First-principles data

Compound  Symmetry  System  measured  Functional  Remark  Result
Ti$_3$AlN  P4/mbm, no. 127  constrained to the Ti$_3$GaN lattice  -  HSE06  -  calculated band gap 0.00 eV
KLiSnS2  C2/m  at 2 GPa  -  r2SCAN  -  volume 24.3 Å³ per atom
Cu$_2$CdGeSTe$_3$  Cm, no. 8  -  -  SevenNet-0 (machine-learned potential)  -  volume 27.1 Å³ per atom
ZrCdGa$_2$  P4/mmm, no. 123  -  -  SevenNet-l3i5 (machine-learned potential)  -  bulk modulus 93 GPa
BaP$_2$O$_6$ (barium metaphosphate)  P-31m, no. 162  -  BaP2O6 (amorphous): density = 3.66 g/cm³ (melt-quenched glass)  r2SCAN  -  density 4.625 g/cm³; mean distance to the nearest neighbour 1.815 Å; lattice constant a 4.567 Å; lattice constant c 5.869 Å; mean distance from the Ba site to its 6 nearest neighbours 2.650 Å
Au3Ag  Pmm2  at 3 GPa  -  HSE06  -  lowest optical phonon at the zone centre (negative if imaginary) 49.04 cm⁻¹
AgInGa  Ima2, no. 46  -  -  PET-OMAD-S (machine-learned potential)  without LO-TO splitting  highest zone-center phonon 194 cm⁻¹
RbPN$_2$  Fd-3m, no. 227  -  -  MACE-MPA-0 (machine-learned potential)  -  lowest optical phonon at the zone centre (negative if imaginary) -104.1 cm⁻¹
CsK3S2  P-4m2  -  -  HSE06  -  lowest optical phonon at the zone centre (negative if imaginary) 52.19 cm⁻¹
TiPdPtAu  I-4m2, no. 119  -  -  PBEsol  -  formation energy -0.68 eV per atom
ZrV$_2$C  Cmcm, no. 63  -  -  PBEsol  -  calculated band gap 0.00 eV
ordered In$_{0.25}$Al$_{0.25}$Ga$_{0.5}$As  Amm2, no. 38  -  -  WC  -  calculated band gap 0.25 eV
AuAl  P6$_3$/mmc, no. 194  constrained to the AuSn lattice  -  PBEsol  -  resistivity times mean free path, ρλ (in the basal plane) 9.553 10⁻¹⁶ Ω m²; resistivity times mean free path, ρλ (along c) 9.239 10⁻¹⁶ Ω m²
Sr$_3$CuAg$_2$As$_3$  R32, no. 155  -1% isotropic strain within the (10-10) plane  -  PBEsol+D3(BJ)  -  density of states within about 0.2 eV of the Fermi level 0.185 states/eV per atom
BaAlGaSe$_4$  Ama2, no. 40  -1.5% axial strain in the [001] direction  -  r2SCAN  -  volume 29.1 Å³ per atom
ZrPt$_2$S$_2$Te$_4$  P3m1, no. 156  -  -  LDA  -  volume 22.4 Å³ per atom
HfPdGe  F-43m  -  -  PBEsol  -  electron effective mass 0.63 electron masses
VZn3  Cmcm  -  -  vdW-DF-cx  -  magnetic moment 0.17 μB per atom
AuAlTe2  I-42d  -  -  MACE-MPA-0 (machine-learned potential)  -  volume 31.1 Å³ per atom
ordered Sn$_{1.5}$Si$_{1.5}$Pb  Amm2, no. 38  at a pressure of 3 GPa  -  HISS  -  volume 28.1 Å³ per atom
LiBaN  P4$_2$/mmc, no. 131  -  -  PET-MAD-S 1.6 (machine-learned potential)  -  volume 20.5 Å³ per atom
TiAu$_2$  I4/mmm, no. 139  -2.4% isotropic strain within the (100) plane  unstrained TiAu2 (I4/mmm): volume = 16.74 Å³/atom (diffraction)  r2SCAN  -  volume 16.8 Å³ per atom
L12 TiRh$_3$  -  -  -  HISS+SOC  -  lowest optical phonon at the zone centre (negative if imaginary) 174.3 cm⁻¹
In$_3$BN$_2$P$_2$  P-4m2, no. 115  -  -  r2SCAN  -  formation energy -0.03 eV per atom
K$_2$PF$_5$  I4mm, no. 107  -  -  PBEsol  without LO-TO splitting  highest zone-center phonon 705 cm⁻¹
Mg$_3$Zn$_3$S$_2$Te$_3$Se  Cm, no. 8  +2% axial strain in the [010] direction  -  r2SCAN  -  static dielectric constant 8.8
CrWCu$_8$  P2/m, no. 10  -  -  vdW-DF3-opt1  -  volume 11.9 Å³ per atom
YAgSeS  P3m1, no. 156  +1% isotropic strain within the (0001) plane  -  CHGNet 0.3.0 (machine-learned potential)  -  volume 25.4 Å³ per atom
Ga3AlBi3As  Pm  on the lattice of Ga3AlSb3As  -  MACE-MPA-0 (machine-learned potential)  -  lowest optical phonon at the zone centre (negative if imaginary) 29.56 cm⁻¹
Hf2WAu  Cmmm  -  -  SOGGA  -  volume 18.2 Å³ per atom
NiRhF$_6$  R-3, no. 148  -  -  OFR2  -  magnetic moment 0.37 μB per atom
Rb$_3$In$_2$I$_5$  C2/m, no. 12  -  -  PET-MAD-S 1.6 (machine-learned potential)  -  volume 47.0 Å³ per atom